Q: What does DFT (PBEsol) give for orthorhombic Pt4NiAl2Co3 (#38)?
A: The V/N is 12.9 Å^3/atom.

Q: What does MACE-MPA-0 (machine-learned potential) give for orthorhombic Al2SiO5 (#63)?
A: The GH is 118.5 GPa, the VRH Young's modulus is 301.9 GPa, the VRH Poisson's ratio is 0.273, the vL (polycrystal) is 10.35 km s⁻¹, the polycrystalline transverse sound velocity is 5.782 km s⁻¹ and the ΘD (elastic) is 905.3 K.
Experiment gives Al2SiO5 (Pnnm) a transverse speed of sound of 5.65 km/s (Voigt average of Brillouin elastic constants of Vaughan and Weidner). Experiment gives Al2SiO5 (andalusite, Pnnm) a longitudinal speed of sound of 9.573 km/s (single crystal, Reuss average of single-crystal stiffnesses, Brillouin scattering). Experiment gives Al2SiO5 (sillimanite, Pnma) a shear modulus of 91.5 GPa (single crystal, 298 K, isotropic average), a Young's modulus of 236 GPa (single crystal, isotropic average), a Poisson's ratio of 0.271 (single crystal, 298 K, Hill average from single-crystal elastic constants, Brillouin scattering) and a Debye temperature of 772 K (from elastic constants).

Q: What does HSE06+D3 give for monoclinic C7H6P2 (#4)?
A: The V/N is 12.3 Å^3/atom.

Q: What does vdW-DF-cx give for tetragonal PbSeS (#115) (remark: doubtful: it relaxed to a cell whose proportions differ from the given one's by over 8%)?
A: The V/N is 28.2 Å^3/atom.